First-principles data

crystal, symmetry, case, experiment, functional, average volume per atom [A^3/atom]
wurtzite ZnO, P63mc, -, "volume 11.90 Å³/atom (293 K, diffraction)", DFT (PBE), 12.4
α-Sn, Fd-3m, -, volume 34.19 Å³/atom (diffraction), rev-vdW-DF2, 36.1
CsCuF₂, R3̄m, -, -, DFT-LDA, 15.6
In₄O₄SSe, Pmmm, biaxially strained by +1% in the (001) plane, -, PET-MAD-S 1.6 (machine-learned potential), 17.6
HfCo₆Ge₄Si₂, P6̄m2, biaxially strained by +2% in the (112̄0) plane, -, DFT (PBEsol), 12.7
delafossite ScCuO₂, R3̄m, +2.4% [0001] uniaxial strain, unstrained ScCuO2 (R-3m): volume 12.75 Å³/atom (diffraction), DFT (PBE), 13.1
B1 PbSe, -, -, volume 28.71 Å³/atom (diffraction), DFT (PBE), 29.9
orthorhombic BaTiO₃, -, -, volume 12.85 Å³/atom (diffraction), PET-OMat-S (machine-learned potential), 13.6
rock-salt LaSb, -, -, volume 34.35 Å³/atom (diffraction), PET-OMat-S (machine-learned potential), 35.1
SnGeSe2, Pmc21, +1.5% biaxial strain in the (001) plane, -, rev-vdW-DF2, 25.9
MoFe2Al, I4/mmm, -4.5% biaxial strain in the (001) plane, -, r2SCAN meta-GGA, 12.9
ScAlO₃, C2/c, pressurized to 12 GPa, "ScAlO3 (Pnma) at ambient pressure: volume 9.30 Å³/atom (293 K, diffraction)", DFT (PBE), 9.2